According to PBEsol, Ca2ZrTiO6 (P4/mmm) (remark: without LO-TO splitting) has a highest phonon wavenumber at q = 0 (without LO–TO splitting) of 820 cm⁻¹.

At the PET-OMat-S+D3(BJ) (machine-learned potential) level, pyrite-type MgTe$_2$ (+0.75% biaxial strain in the (111) plane) (remark: without LO-TO splitting) shows a highest phonon wavenumber at q = 0 (without LO–TO splitting) of 230 cm⁻¹.

According to PET-OMAD-S+D3(BJ) (machine-learned potential), CuAgS (Cmcm) (-2.4% biaxial strain in the (010) plane) (remark: doubtful: it relaxed to a cell whose proportions differ from the given one's by over 8%; without LO-TO splitting) has a highest phonon wavenumber at q = 0 (without LO–TO splitting) of 329 cm⁻¹.

According to LDA, ordered Ga$_{0.5}$In$_{0.5}$As$_{0.5}$Sb$_{0.5}$ (R3m) (+4.5% uniaxial strain along [0001], other dimensions held) (remark: without LO-TO splitting) has a highest phonon wavenumber at q = 0 (without LO–TO splitting) of 222 cm⁻¹.

According to MACE-MPA-0+D3(BJ) (machine-learned potential), ordered Sn$_{0.2}$Si$_{0.8}$C (P3m1) (+1% biaxial strain in the (11-20) plane) (remark: without LO-TO splitting) has a highest phonon wavenumber at q = 0 (without LO–TO splitting) of 825 cm⁻¹.

According to rVV10, 12R-PbI$_2$ (R-3m) (remark: without LO-TO splitting) has a highest phonon wavenumber at q = 0 (without LO–TO splitting) of 122 cm⁻¹. When PbI2 (layered hexagonal, P-3m1) is measured, the highest zone-centre phonon is 94.1 cm⁻¹ (film, 300 K, Raman).

According to MACE-MPA-0 (machine-learned potential), ordered Sn$_{0.5}$Si$_{0.5}$C (P-4m2) (remark: without LO-TO splitting) has a highest phonon wavenumber at q = 0 (without LO–TO splitting) of 637 cm⁻¹.

According to PET-OMat-S (machine-learned potential), AlLiS$_2$ (P3m1) (+3% biaxial strain in the (0001) plane) (remark: without LO-TO splitting) has a highest phonon wavenumber at q = 0 (without LO–TO splitting) of 536 cm⁻¹.

At the PET-MAD-S 1.6 (machine-learned potential) level, Hf$_2$CN (P4/mmm) (-2.4% biaxial strain in the (001) plane, other dimensions held) (remark: without LO-TO splitting) shows a highest phonon wavenumber at q = 0 (without LO–TO splitting) of 568 cm⁻¹.

At the GFN1-xTB (tight binding) level, Al5P4Sb (I-4) (remark: without LO-TO splitting) shows a highest phonon wavenumber at q = 0 (without LO–TO splitting) of 414 cm⁻¹.

At the PBEsol level, Co$_3$RuSi$_8$ (Cmmm) (remark: without LO-TO splitting) shows a highest phonon wavenumber at q = 0 (without LO–TO splitting) of 383 cm⁻¹.

According to MACE-MPA-0+D3(BJ) (machine-learned potential), InGaS2 (R3m) (-1% biaxial strain in the (0001) plane) (remark: without LO-TO splitting) has a highest phonon wavenumber at q = 0 (without LO–TO splitting) of 329 cm⁻¹.

According to PET-OMat-S+D3(BJ) (machine-learned potential), ordered GaTe$_{0.125}$Se$_{0.875}$ (P3m1) (remark: without LO-TO splitting) has a highest phonon wavenumber at q = 0 (without LO–TO splitting) of 295 cm⁻¹.

According to LDA, 2H-AgInO2 (P63/mmc) (-3% biaxial strain in the (0001) plane, other dimensions held) (remark: without LO-TO splitting) has a highest phonon wavenumber at q = 0 (without LO–TO splitting) of 713 cm⁻¹. When unstrained AgInO2 (3-layer polytype, R-3m) is measured, the highest zone-centre phonon is 614 cm⁻¹ (powder, Raman).

According to PW91, wurtzite InN (P63mc) (-0.5% biaxial strain in the (11-20) plane) (remark: without LO-TO splitting) has a highest phonon wavenumber at q = 0 (without LO–TO splitting) of 533 cm⁻¹. In the lab, InN (F-43m) shows a highest zone-centre phonon of 457 cm⁻¹ (film, Raman scattering).

At the PBEsol level, a two-dimensional (2D) nanosheet of GeSe (remark: without LO-TO splitting) shows a highest phonon wavenumber at q = 0 (without LO–TO splitting) of 235 cm⁻¹.

At the r²SCAN level, a two-dimensional (2D) nanosheet of Sb$_2$SeTe$_2$ (+1.2% biaxial strain in its plane) (remark: without LO-TO splitting) shows a highest phonon wavenumber at q = 0 (without LO–TO splitting) of 181 cm⁻¹.

According to r2SCAN+rVV10, theophrastite (H$_2$NiO$_2$) (+1.5% biaxial strain in the (0001) plane, other dimensions held) (remark: without LO-TO splitting) has a highest phonon wavenumber at q = 0 (without LO–TO splitting) of 3747 cm⁻¹. Experiment gives unstrained H2NiO2 (P-3m1) a highest zone-centre phonon of 3639 cm⁻¹ (powder, 295 K, infrared absorption).

According to PBEsol, cubic Laves phase Zn$_2$Hf (remark: without LO-TO splitting) has a highest phonon wavenumber at q = 0 (without LO–TO splitting) of 251 cm⁻¹.

According to CHGNet 0.3.0 (machine-learned potential), CdAs2 (I4122) (+1% biaxial strain in the (001) plane) (remark: without LO-TO splitting) has a highest phonon wavenumber at q = 0 (without LO–TO splitting) of 188 cm⁻¹.

At the MACE-MPA-0 (machine-learned potential) level, magnesite (MgCO$_3$) (at 5 GPa) (remark: without LO-TO splitting) shows a highest phonon wavenumber at q = 0 (without LO–TO splitting) of 1430 cm⁻¹. In experiments on MgCO3 (R-3c) at ambient pressure, the highest zone-centre phonon is 1446 cm⁻¹ (single crystal, Raman).

According to SevenNet-l3i5 (machine-learned potential), Pt$_3$Pd$_3$CoMn (Pmm2) (remark: without LO-TO splitting) has a highest phonon wavenumber at q = 0 (without LO–TO splitting) of 225 cm⁻¹.

According to LDA, a two-dimensional (2D) nanosheet of GaTe (+1.5% biaxial strain in its plane) (remark: without LO-TO splitting) has a highest phonon wavenumber at q = 0 (without LO–TO splitting) of 288 cm⁻¹.

According to PBE, AlGa$_2$PAs$_2$ (Imm2) (+1% biaxial strain in the (001) plane, other dimensions held) (remark: without LO-TO splitting) has a highest phonon wavenumber at q = 0 (without LO–TO splitting) of 392 cm⁻¹.

According to PET-OMat-S (machine-learned potential), NiRu$_2$Co (P3m1) (remark: without LO-TO splitting) has a highest phonon wavenumber at q = 0 (without LO–TO splitting) of 270 cm⁻¹.

According to LDA, a two-dimensional (2D) nanosheet of MoTe$_2$ (-1.2% biaxial strain in its plane) (remark: without LO-TO splitting) has a highest phonon wavenumber at q = 0 (without LO–TO splitting) of 301 cm⁻¹.

According to MACE-MPA-0 (machine-learned potential), Co$_6$TaTi (P4/mmm) (remark: without LO-TO splitting) has a highest phonon wavenumber at q = 0 (without LO–TO splitting) of 272 cm⁻¹.

At the r²SCAN level, 3C-AlN (remark: without LO-TO splitting) shows a highest phonon wavenumber at q = 0 (without LO–TO splitting) of 664 cm⁻¹. Measurements on AlN (F-43m) find a highest zone-centre phonon of 646 cm⁻¹ (film, infrared spectroscopic ellipsometry).

According to SevenNet-0 (machine-learned potential), Cd$_3$Mg$_2$LiO$_8$ (R3m) (remark: without LO-TO splitting) has a highest phonon wavenumber at q = 0 (without LO–TO splitting) of 510 cm⁻¹.

At the PET-OMat-S (machine-learned potential) level, CdPbSSe (R3m) (remark: without LO-TO splitting) shows a highest phonon wavenumber at q = 0 (without LO–TO splitting) of 275 cm⁻¹.

At the PET-MAD-S 1.6+D3(BJ) (machine-learned potential) level, ordered Mg$_2$Si$_{0.5}$Ge$_{0.5}$ (P4/mmm) (+3% uniaxial strain along [100], other dimensions held) (remark: without LO-TO splitting) shows a highest phonon wavenumber at q = 0 (without LO–TO splitting) of 341 cm⁻¹.

At the revPBE level, Al3GaN4 (Pm-3m) (at 4 GPa) (remark: without LO-TO splitting) shows a highest phonon wavenumber at q = 0 (without LO–TO splitting) of 669 cm⁻¹.